Q: What does PBEsol give for tetragonal WRu₃In₂ in P4/mmm?
A: The bulk modulus is 214 GPa.

Q: What does PBEsol give for trigonal Cd₃Zn₃S₂Te₄ in P3m1?
A: The bulk modulus is 49 GPa.

Task: estimate the PBEsol result for monoclinic Co₂SbAsTe₂ in P2₁.
Answer: bulk modulus 119 GPa

Task: estimate the PET-OMat-S (machine-learned potential) result for rhombohedral In₃Al₂AsSb₄ in R3m.
Answer: bulk modulus 44 GPa

Q: What does PET-OMAD-S (machine-learned potential) give for rhombohedral Au₃NbSeTe₃ in R3m?
A: The bulk modulus is 30 GPa.

Task: estimate the HSE06 result for IrNi2MgB in P4/mmm.
Answer: bulk modulus 187 GPa

Task: estimate the PET-OMat-S (machine-learned potential) result for rhombohedral La₂CrNiO₆ in R3̄.
Answer: bulk modulus 154 GPa

Task: estimate the HSE06 result for triclinic SrAg₂SiS₃Se in P1.
Answer: bulk modulus 45 GPa

Task: estimate the SevenNet-l3i5+D3(BJ) (machine-learned potential) result for tetragonal Ag₂CdSiSe₄ in I4̄2m.
Answer: bulk modulus 54 GPa

Q: What does PBEsol give for orthorhombic Hf₂VCN₂ in Imm2 (remark: not the ground state; doubtful)?
A: The bulk modulus is 269 GPa.

Q: What does PET-OMAD-S (machine-learned potential) give for La2RuP in Amm2 (remark: doubtful: it relaxed to a cell whose proportions differ from the given one's by over 8%)?
A: The bulk modulus is 65 GPa.

Task: estimate the PET-OMat-S (machine-learned potential) result for rhombohedral B₅N₂P₂Sb in R3m.
Answer: bulk modulus 157 GPa

Q: What does rVV10 give for monoclinic Hf₂TiTe₆ in C2/m?
A: The bulk modulus is 30 GPa.

Task: estimate the PET-OMat-S (machine-learned potential) result for cubic ZrAgSn in F4̄3m.
Answer: bulk modulus 92 GPa

As measured, Hf0.5Ti0.5O2 (columbite-type (alpha-PbO2), disordered cations, Pbcn) has a bulk modulus of 147 GPa (ceramic, 300 K, high-pressure x-ray diffraction).
Task: estimate the PBEsol result for orthorhombic ordered Hf₀.₅Ti₀.₅O₂ in Pmn2₁.
Answer: bulk modulus 218 GPa

Q: What does PBEsol give for monoclinic BaSrLa₂Au₄Sn₄ in C2/m?
A: The bulk modulus is 56 GPa.

Q: What does PET-OMAD-S (machine-learned potential) give for hexagonal CsBeP in P6₃/mmc?
A: The bulk modulus is 40 GPa.

Q: What does PBEsol give for orthorhombic LaY₃C₈ in Immm?
A: The bulk modulus is 117 GPa.

Task: estimate the PET-OMAD-S (machine-learned potential) result for tetragonal Hf₄RhIn in P4/mmm.
Answer: bulk modulus 115 GPa

Task: estimate the r2SCAN result for CaNiC2 in Amm2.
Answer: bulk modulus 120 GPa

Task: estimate the rVV10 result for trigonal TiSnS₂Se₂ in P3̄m1.
Answer: bulk modulus 36 GPa

Q: What does PET-MAD-S 1.6 (machine-learned potential) give for trigonal Na₂TiF₆ in P3̄1m?
A: The bulk modulus is 50 GPa.

Task: estimate the HISS result for ScPd2Ag in P4/mmm.
Answer: bulk modulus 135 GPa

Q: What does PBEsol give for Cs4KClI4 in Immm?
A: The bulk modulus is 11 GPa.

Task: estimate the LDA result for tetragonal Mg₂CuInS₄ in I4̄2m.
Answer: bulk modulus 71 GPa

Task: estimate the PBEsol result for NaSnAs in R3m.
Answer: bulk modulus 30 GPa

Q: What does HISS give for cubic RhSn₂ in Fm3̄m?
A: The bulk modulus is 125 GPa.

Task: estimate the PET-OMat-S (machine-learned potential) result for tetragonal Er₂PdAg in P4/mmm.
Answer: bulk modulus 77 GPa

Task: estimate the PBEsol result for orthorhombic WTiSiGe in Pmm2.
Answer: bulk modulus 179 GPa

Task: estimate the SevenNet-0 (machine-learned potential) result for ZrCo3Al2 in P4/mmm.
Answer: bulk modulus 170 GPa

Q: What does MACE-MPA-0 (machine-learned potential) give for monoclinic InGaAl₂Sb₄ in Cm?
A: The bulk modulus is 48 GPa.

Task: estimate the PET-OMAD-S (machine-learned potential) result for trigonal Ca₂MgTe₃ in P3̄m1.
Answer: bulk modulus 43 GPa